[MACE-MPA-0 (machine-learned potential)] Cu2Al3 in P-3m1: V/N = 14.8 Å3/atom
[DFT (PBEsol)] molybdenum in Fm-3m: V/N = 15.7 Å3/atom; vs expt.: Mo (Im-3m): volume 15.58 Å³/atom (diffraction)
[MS2] clausthalite (lead selenide): V/N = 28.9 Å3/atom; vs expt.: volume 28.45 Å³/atom (120 K, diffraction)
[r2SCAN meta-GGA] cesium lanthanum nickel arsenide (CsLaNi4As4) in C2/m: V/N = 19.6 Å3/atom
[DFT (PBE)] Sn4Se3S in Pm-3m: V/N = 27.1 Å3/atom
[DFT (PBEsol)] BaIn intermetallic in Pm-3m: V/N = 36.9 Å3/atom
[DFT (PBEsol)] scandium tantalate in P-4m2: V/N = 10.4 Å3/atom
[DFT (PBE)] barium manganese sulfide (BaMnS3) in P6_3/mmc: V/N = 22.4 Å3/atom
[DFT (PBE)] zirconium silicate in P4/mmm: V/N = 9.9 Å3/atom; vs expt.: ZrSiO4 (I41/amd): volume 10.99 Å³/atom (diffraction)
[PBE+U] strontium iron tungsten oxide (Sr3Fe2WO9) in P6_3/mmc: V/N = 13.1 Å3/atom
[PET-MAD-S 1.6 (machine-learned potential)] TaNbMo3 intermetallic in Cm, -2% uniaxial strain along [010]: V/N = 16.4 Å3/atom
[PET-OMat-S (machine-learned potential)] TiNbSi4 in F222: V/N = 14.5 Å3/atom
[r2SCAN meta-GGA] GaLiO4Si in I2_12_12_1, at 3 GPa: V/N = 10.3 Å3/atom; vs expt.: GaLiO4Si (R3) at ambient pressure: volume 11.64 Å³/atom (diffraction)
[DFT (PBE)] Zr3Ru2FeAs3 in Ima2: V/N = 16.4 Å3/atom
[DFT (PBEsol)] BrCdCsI2 in Pmmm, -1.2% uniaxial strain along [010]: V/N = 37.5 Å3/atom
[rVV10] Mo2S3Te in P3m1: V/N = 20.3 Å3/atom